Simulation summary

SrMnO3 (space group I4/mcm) by PET-OMat-S (machine-learned potential) → volume 12 Å³ per atom; vs experimental value: SrMnO3 (P63/mmc): volume 11.64 Å³/atom (diffraction)
Co6PtNi (space group P-6m2) by MACE-MPA-0 (machine-learned potential) → formation energy 0.0 eV per atom
MoSTe (space group R3m) by PBE+D3(BJ) (remark: without LO-TO splitting) → highest zone-center phonon 414 cm⁻¹
berndtite (SnS2) (space group P-3m1) by MACE-MPA-0+D3(BJ) (machine-learned potential) → formation energy -0.6 eV per atom; vs experimental value: formation enthalpy -167 kJ/mol (298 K)